At the HSE06 level, SnGeO4 (#119) (-1.6% (001) biaxial strain) shows a theoretical band gap of 3.2 eV. At the HSE12s level, CaCdCu4O6 (#25) shows a theoretical band gap of 0.0 eV. At the HSE06 level, MoNiAl2 (#225) (+1% (001) biaxial strain) shows a theoretical band gap of 0.0 eV. At the HSE06 level, Ta2Si (#140) (+2.4% [100] uniaxial strain) shows a theoretical band gap of 0.0 eV. In experiments on unstrained Ta2Si (I4/mcm), the band gap is 0 eV (metallic, no gap). At the HSE06 level, CdNbAu2 (#123) shows a theoretical band gap of 0.0 eV. At the HSE06 level, c-Zr3N4 (#220) shows a theoretical band gap of 1.6 eV. Measurements on Zr3N4 (I-43d) find a band gap of 1.6 eV (cubic (c-Zr3N4)). At the PBEsol level, HfZrV10 (#12) shows a theoretical band gap of 0.0 eV. At the HSEsol level, Fr2KBr3 (P-3m1) shows a theoretical band gap of 4.9 eV. At the HSE06 level, Mg3ZnSe4 (P-43m) shows a theoretical band gap of 3.2 eV. At the PBEsol level, Pd3PtTe4 (#12) shows a theoretical band gap of 0.0 eV. According to BLYP, CaMg (#221) has a theoretical band gap of 0.0 eV. At the PBEsol level, AgTi4SnC2 (#187) shows a theoretical band gap of 0.0 eV. At the LDA level, Sr2CuO3 (#71) (under biaxial strain of +2% in the (010) plane, other dimensions fixed) shows a theoretical band gap of 0.0 eV. Experiment gives unstrained Sr2CuO3 (Immm) an optical gap of 1.5 eV (roughly, the absorption edge, at an unstated temperature). According to HSE06, TiTaAl2 (Cmmm) has a theoretical band gap of 0.0 eV. According to OFR2, HfTaW2Si2 (#42) has a theoretical band gap of 0.0 eV. At the WC level, InGaAs2 (#156) shows a theoretical band gap of 0.0 eV. When Ga0.5In0.5As (alloy, F-43m) is measured, the band gap is 0.81 eV. According to r²SCAN, Mg3ZnO4 (Cmmm) (-2% biaxial strain in the (001) plane) has a theoretical band gap of 4.4 eV. According to HSE06, Sc6TeO12 (#148) has a theoretical band gap of 5.6 eV. According to HSE06, NbAs (P4/nmm) has a theoretical band gap of 0.0 eV. When NbAs (I41md) is measured, the band gap is 0 eV (metallic, no gap). According to SCAN+rVV10, Cs2SeI4 (#139) has a theoretical band gap of 1.7 eV. At the DD-PBE0 level, SnFBr (#12) (P = 8 GPa) shows a theoretical band gap of 2.8 eV. At the LAK level, CdZn2SeTe2 (P2) (-1.2% uniaxial strain along [010]) shows a theoretical band gap of 1.0 eV. At the HSEsol level, TiAl (#63) shows a theoretical band gap of 0.0 eV. Experimentally, TiAl (phase not stated) has a band gap of 0 eV (metallic, no gap). At the HSE06 level, NaAlPH (#186) shows a theoretical band gap of 3.2 eV.